We ran HSE06 on hexagonal Sc6CuTeSe (P-62m, hexagonal) and found that its calculated band gap is 0.00 eV.
When orthorhombic EuPd3In3 (Pmmn, orthorhombic) is calculated with PBE+U, the formation energy is -0.56 eV per atom.
When monoclinic Co3PdNi4 (C2/m, monoclinic) is calculated with SevenNet-0 (machine-learned potential), the lowest optical phonon at the zone centre (negative if imaginary) is 107.0 cm⁻¹.
We ran rev-vdW-DF2 on orthorhombic silicon(IV) selenide (Ibam, orthorhombic) (remark: doubtful: it relaxed to a cell whose proportions differ from the given one's by over 8%) and found that its median energy of the optical transitions is 5.629 eV.
We ran r²SCAN on orthorhombic ZrNbSiGe (Pmmm, orthorhombic) (+1% biaxial strain in the (100) plane, other dimensions held) and found that its mean distance to the nearest neighbour is 2.696 Å, its shortest distance from Si to its first shell of neighbours is 2.696 Å and its longest distance from Si to its first shell of neighbours is 2.696 Å.
We ran r²SCAN on tetragonal EuAuTeF (P4/nmm, tetragonal) and found that its elastic constant C13 is 50.63 GPa, its elastic constant C33 is 61.60 GPa, its elastic constant C44 is 5.07 GPa, its largest spin moment on one atom is 6.822 μB, its Poisson's ratio (Hill average) is 0.417 and its longitudinal speed of sound in a polycrystal is 2.777 km/s.
We ran SevenNet-0 (machine-learned potential) on cubic Be3HgSe4 (P-43m, cubic) and found that its shear modulus (Hill average) is 24.82 GPa, its Young's modulus (Hill average) is 66.32 GPa, its elastic constant C11 is 95.56 GPa, its elastic constant C12 is 53.27 GPa, its elastic constant C44 is 27.63 GPa and its Poisson's ratio (Hill average) is 0.336.
We ran HSE06 on cubic RbVN2 (Fd-3m, cubic) and found that its volume is 17.3 Å³ per atom.
We ran LDA on monoclinic Ta3Ir2PdGaAlIn (Pm, monoclinic) (+1.5% uniaxial strain along [001]) and found that its calculated band gap is 0.00 eV.
When rhombohedral BaCa3Rh6Cu2 (R3m, rhombohedral) (on the lattice of BaCa3Pt6Cu2) is calculated with r²SCAN, the density of states within about 0.4 eV of the Fermi level is 0.878 states/eV per atom.
We ran HSE06 on rhombohedral La2AlInO6 (R-3, rhombohedral) and found that its volume is 12.4 Å³ per atom.
When Na2YAsO4 (P2/m) is calculated with MACE-MPA-0 (machine-learned potential), the shear modulus (Hill average) is 51.89 GPa, the Young's modulus (Hill average) is 129.9 GPa, the Poisson's ratio (Hill average) is 0.252, the longitudinal speed of sound in a polycrystal is 6.096 km/s, the transverse speed of sound in a polycrystal is 3.511 km/s and the elastic Debye temperature is 487.5 K.
When tetragonal Sc2FeTl4Sn2 (I4/mmm, tetragonal) is calculated with PBEsol (remark: doubtful), the spin polarisation near the Fermi level is -38.16 %.
We ran r²SCAN-L on rhombohedral SbAlPAs (R3m, rhombohedral) and found that its density of states within about 0.2 eV of the Fermi level is 0.338 states/eV per atom and its mean Fermi velocity is 9.281 10⁵ m/s.
We ran N12-SX on triclinic C12H12Br2Cl2CuN2 (P-1, triclinic) (+3% biaxial strain in the (001) plane) and found that its calculated band gap is 2.96 eV.
When monoclinic C4H10Se (P21, monoclinic) (at 1 GPa) is calculated with mTASK, the calculated smallest direct gap is 5.502 eV.
When trigonal PdAg2Cu3Sn6 (P3m1, trigonal) (+2% uniaxial strain along [0001], other dimensions held) is calculated with r²SCAN, the mean distance to the nearest neighbour is 2.685 Å, the shortest distance from Pd to its first shell of neighbours is 2.671 Å and the longest distance from Pd to its first shell of neighbours is 2.882 Å.
Experimentally, LiBr (Fm-3m) has a highest zone-centre phonon of 170 cm⁻¹ (film, far-infrared transmission). When wurtzite lithium bromide is calculated with LDA (remark: without LO-TO splitting), the highest zone-center phonon is 359 cm⁻¹.
We ran PBEsol on monoclinic K2PbCd2Te4 (C2/m, monoclinic) (-2% uniaxial strain along [100]) and found that its volume is 33.8 Å³ per atom.
When tetragonal Hf3Mn2Pd (P4/mmm, tetragonal) is calculated with LAK (remark: doubtful: the average over energy may be far from the value at the Fermi level itself, and can even change the other way), the density of states within about 0.2 eV of the Fermi level is 0.343 states/eV per atom.
We ran HSE06 on rhombohedral Nb2Mo3 (R-3m, rhombohedral) and found that its calculated band gap is 0.00 eV.
We ran r²SCAN on orthorhombic TaNb5Co4Ni2 (Imm2, orthorhombic) and found that its magnetic moment is 0.35 μB per atom.
When orthorhombic ZrMnPt2 (Pmmm, orthorhombic) (-0.5% biaxial strain in the (001) plane) is calculated with PBEsol (remark: not the ground state), the longest distance from Zr to its first shell of neighbours is 2.792 Å and the strain normal to the (001) plane is 0.465 %.
When tetragonal Ge2SiN4 (I-42d, tetragonal) (+2% uniaxial strain along [001], other dimensions held) is calculated with PBEsol, the calculated band gap is 2.43 eV.
We ran PBEsol on trigonal Co5Ge (P-3m1, trigonal) (at 5 GPa) and found that its volume is 10.6 Å³ per atom.
We ran PET-MAD-S 1.6+D3(BJ) (machine-learned potential) on monoclinic In2Ga4Te5Se (Cm, monoclinic) and found that its shear modulus (Hill average) is 14.62 GPa, its Young's modulus (Hill average) is 36.62 GPa and its Poisson's ratio (Hill average) is 0.253.
When LaRu2Si (Cmcm) is calculated with OFR2 (remark: doubtful: it includes the strain energy of another functional's geometry), the formation energy is -0.59 eV per atom.
We ran PET-OMat-S (machine-learned potential) on monoclinic Cs3RbSn4Bi4 (Cm, monoclinic) (-1.5% uniaxial strain along [001]) and found that its volume is 44.6 Å³ per atom.
We ran PBEsol on orthorhombic iron rhodium (Pmma, orthorhombic) (remark: not the ground state) and found that its mean distance to the nearest neighbour is 2.541 Å, its lattice constant a is 4.164 Å, its lattice constant b is 2.633 Å, its lattice constant c is 4.453 Å and its mean distance from the Fe site to its 12 nearest neighbours is 2.580 Å.
Experimentally, Co2FeSi (Fm-3m) has an ordered moment of 2.6 μB (L2_1 full Heusler, for Fe, 300 K, XMCD at L2). We ran PBEsol+SOC on cubic Co2FeSi (Fm-3m, cubic) and found that its density of states within about 0.4 eV of the Fermi level is 1.163 states/eV per atom, its largest spin moment on one atom is 2.649 μB and its largest orbital moment on one atom, in size is 0.068 μB.
When InGa5B2P8 (R3m) is calculated with r²SCAN, the volume is 18.7 Å³ per atom.
We ran MACE-MPA-0 (machine-learned potential) on orthorhombic Pd2Bi (Cmc21, orthorhombic) and found that its lowest optical phonon at the zone centre (negative if imaginary) is 32.40 cm⁻¹.